compound & symmetry & case & theory & V/N [Å³ per atom] & experimental value \\
\hline
zinc-blende FeN & F-43m & - & DFT (PBEsol) & 9.2 & volume 9.99 Å³/atom (diffraction) \\
B31 nickel monosilicide & - & (001) in-plane biaxial strain of -0.5% & DFT (r2SCAN) & 11.8 & unstrained NiSi (Pnma): volume 12.09 Å³/atom (diffraction) \\
Ti2CO2 & I-4m2 & +3% uniaxial strain along [100] & DFT (r2SCAN) & 12.8 & - \\
antimony & Cmmm & - & PET-MAD-S 1.6 (machine-learned potential) & 29.3 & Sb (R-3m): volume 29.96 Å³/atom (4 K, diffraction) \\
elemental silver & Im$\bar{3}$m & - & DFT (LDA) & 16.2 & Ag (Fm-3m): volume 17.05 Å³/atom (293 K, diffraction) \\
orthorhombic tridymite (silicon dioxide) & C222$_{1}$ & uniaxial [100] strain of -2.4% & Tersoff (force field) & 15.4 & unstrained SiO2 (C2221): volume 15.08 Å³/atom (diffraction) \\
Mo$_{2}$VN$_{3}$ & P$\bar{6}$m2 & - & SevenNet-0 (machine-learned potential) & 9.7 & - \\
Al$_{2}$NP & P3m1 & - & rVV10 & 15.4 & - \\
TiHfSrBaO$_{6}$ & Pmm2 & - & MACE-MPA-0 (machine-learned potential) & 13.8 & - \\
Sc$_{5}$YN$_{6}$ & Pmmm & (001) in-plane biaxial strain of -1.6% & DFT (r2SCAN) & 11.7 & - \\
Zr$_{4}$Ge$_{3}$Sn & P3m1 & (0001) in-plane biaxial strain of -1.2% & DFT (PBEsol) & 21.1 & - \\
zinc blende SiGe & - & - & LAK & 22.2 & - \\
ScKO$_{2}$ & R$\bar{3}$m & (0001) in-plane biaxial strain of -0.8% & DFT (PBE) & 13.9 & - \\
AlInPSb & Pmm2 & (010) in-plane biaxial strain of -0.75% & DFT (PBE) & 27.5 & - \\
beta-TaNO & - & uniaxial [001] strain of -1.2% & CHGNet 0.3.0 (machine-learned potential) & 10.9 & unstrained TaNO (P21/c): volume 10.76 Å³/atom (diffraction) \\
kotoite-type Mg$_{3}$B$_{2}$O$_{6}$ & - & (010) in-plane biaxial strain of +1.5% & PET-MAD-S 1.6 (machine-learned potential) & 9.5 & unstrained Mg3B2O6 (Pnnm): volume 9.29 Å³/atom (diffraction) \\
GaAl$_{2}$NP$_{2}$ & P3m1 & 1.5 GPa & PET-OMAD-S+D3(BJ) (machine-learned potential) & 16.5 & - \\
CdMg$_{2}$Se$_{2}$S & Cmc2$_{1}$ & - & PET-OMAD-S (machine-learned potential) & 25.6 & - \\
NiMg$_{2}$ & Fm$\bar{3}$m & - & DFT (LDA) & 17.9 & NiMg2 (P6222): volume 17.25 Å³/atom (diffraction) \\
Nb$_{3}$TaCN$_{3}$ & Pmm2 & uniaxial [001] strain of -1% & PET-OMAD-S (machine-learned potential) & 10.7 & - \\
AlGaInN$_{3}$ & P3m1 & (0001) in-plane biaxial strain of +1.5% & PET-OMat-S (machine-learned potential) & 13.0 & - \\
GaBiO$_{3}$ & C2/m & uniaxial [001] strain of +1.6% & DFT (PBE) & 13.9 & - \\
CuRbTe & P4/nmm & - & PET-OMAD-S (machine-learned potential) & 28.3 & - \\
BaSrZr2O6 & Pmm2 & -2.4% uniaxial strain along [001] & rigid-ion Morse (force field) & 14.3 & - \\